Calculated properties

compound, space group, case, functional, remark, result, observed
Sc2Ga2As3N, I4/mmm, -, r2SCAN, -, mean atomic volume 17.8 Å^3/atom, -
MgSn2ZnO4, P4mm, on the lattice of CdSn2ZnO4, LDA, doubtful, conduction-band effective mass 0.36 mₑ, -
CoCu2MnO4, "I-4m2, tetragonal", "+1% biaxial strain in the (001) plane, other dimensions held", PBEsol, -, largest local magnetic moment (spin contribution) 3.602 μB; mean biaxial stress (tension positive) 4.660 GPa, -
lanarkite (O5Pb2S), -, -, LAK, -, mean atomic volume 15.9 Å^3/atom, volume = 15.61 Å³/atom (diffraction)